Computed values

[WC] CsCl-type IrGa (Pm-3m) (remark: without LO-TO splitting): ω_max(Γ) = 178 cm⁻¹
[optB88-vdW] WC-type NbN, with the lattice vectors of WN: electronic density of states at the Fermi level N(E_F) = 0.098 states/eV per atom
[optB88-vdW] rhombohedral RbLaF4 (R-3m), ε_biax = +1.6% in the (0001) plane (remark: doubtful): hole effective mass (harmonic mean over directions) = 5.601 m₀
[SevenNet-l3i5 (machine-learned potential)] orthorhombic MgZnO2 (Pmn2_1), ε_biax = +0.5% in the (001) plane: volume = 13 Å^3/atom
[PET-MAD-S 1.6 (machine-learned potential)] rhombohedral GePb3C4 (R3m): elastic constant C11 = 140.2 GPa, elastic constant C12 = 113.5 GPa, elastic constant C13 = 12.30 GPa, elastic constant C33 = 59.90 GPa, elastic constant C44 = -0.76 GPa
[GGA-PBEsol] tetragonal YPt2Si2 (P4/nmm): D(E) averaged from about 0.2 eV below to about 0.2 eV above E_F = 0.492 states/eV per atom
[GGA-PBE] tetragonal ZrNbN2 (P4/mmm): D(E) averaged from about 0.2 eV below to about 0.2 eV above E_F = 0.464 states/eV per atom, average v_F = 7.905 10⁵ m/s
[GGA-PBE] Ga4AsSb3 (Amm2), -0.5% uniaxial strain along [010]: maximum distance from As to its first-shell neighbors = 2.585 Å, avg. transverse strain ε_T = 0.112 %
[GGA-PBE] Ta2Nb2VMoN6 (P-6), +2% uniaxial strain along [0001]: D(E) averaged from about 0.4 eV below to about 0.4 eV above E_F = 0.369 states/eV per atom
[PBE0] BaTiO3 (Amm2), -2.4% biaxial strain in the (001) plane: calculated smallest valence-to-conduction band gap at the same k-point = 4.539 eV [experimental value: unstrained BaTiO3 (tetragonal, P4mm): smallest direct gap 3.13 eV (single crystal, 298 K, from k^2 extrapolation, optical absorption edge)]
[LDA] HfTi3AlN3 (P-3m1): lattice parameter along the a axis = 2.995 Å, lattice parameter c = 23.49 Å, D_calc = 7.116 g/cm3, mean NN distance = 2.180 Å, minimum distance from N to its nearest neighbors = 2.050 Å, maximum distance from N to its first-shell neighbors = 2.171 Å
[r2SCAN+rVV10] cubic Al2Ru (Fm-3m): elastic constant C44 = 44.35 GPa, Voigt-Reuss-Hill Poisson ratio ν_VRH = 0.353, polycrystalline longitudinal elastic wave velocity v_l = 6.148 km s⁻¹, S-wave velocity of the polycrystalline material = 2.928 km s⁻¹, Θ_D (elastic) = 386.3 K [experimental value: Al2Ru (orthorhombic TiSi2 type, Fddd): Debye temperature 520 K (ceramic, from elastic constants, ultrasonic pulse echo)]
[HSE] tetragonal SrSbSe2F (P4/nmm), ε_biax = +1.2% in the (001) plane (remark: doubtful: the step to a band edge, which was taken from another method's bands, may not hold here): calculated band gap = 0.2 eV
[GGA-PBE] orthorhombic Pb2ZrTiO6 (Pmm2), ε_biax = +2.4% in the (001) plane: maximum distance from Pb to its first-shell neighbors = 2.995 Å, (001) out-of-plane strain = -4.734 %
[BLYP] LiBeP (P4/nmm): formation energy = -0.6 eV atom⁻¹
[GGA-PBE] monoclinic Ni4Si3Ge (Pm): lattice parameter along the a axis = 5.250 Å, b-axis length = 3.375 Å, lattice parameter c = 5.692 Å, D_calc = 6.449 g/cm3, mean NN distance = 2.304 Å, conventional unit-cell parameter β = 90.05 degrees
[GGA-PBEsol] rhombohedral CaCNSb (R3m), 1.5 GPa: lowest zone-center optical phonon frequency (negative if imaginary) = 67.48 cm⁻¹
[RPBE] AlAs, ε_biax = -0.8% in the (110) plane: volume = 24 Å^3/atom [experimental value: unstrained AlAs (F-43m): volume 22.67 Å³/atom (diffraction)]
[GLLB-SC] tetragonal HgP2 (P4_32_12): calculated smallest valence-to-conduction band gap at the same k-point = 2.068 eV
[GGA-PBEsol] rhombohedral Co2Ni3Si10 (R-3m), ε_biax = -0.8% in the (0001) plane: (0001) out-of-plane strain = 0.527 %
[PBE+D3(BJ)] monoclinic HfSnS4 (C2/m), uniaxial [001] strain of -2.4%: volume = 22 Å^3/atom
[MACE-MPA-0 (machine-learned potential)] rhombohedral ZrNbSiN (R3m): volume = 15 Å^3/atom
[GGA-PBE] trigonal HgCaOSe (P3m1) (remark: doubtful: the gap is so narrow that the bands may be inverted): hole effective mass (harmonic mean over directions) = 0.175 m₀
[GW (G₀W₀@PBE)] cubic SrTiO3, ε_biax = -1.5% in the (001) plane: calculated smallest valence-to-conduction band gap at the same k-point = 3.626 eV [experimental value: unstrained SrTiO3 (perovskite, Pm-3m): smallest direct gap 3.75 eV (ellipsometry)]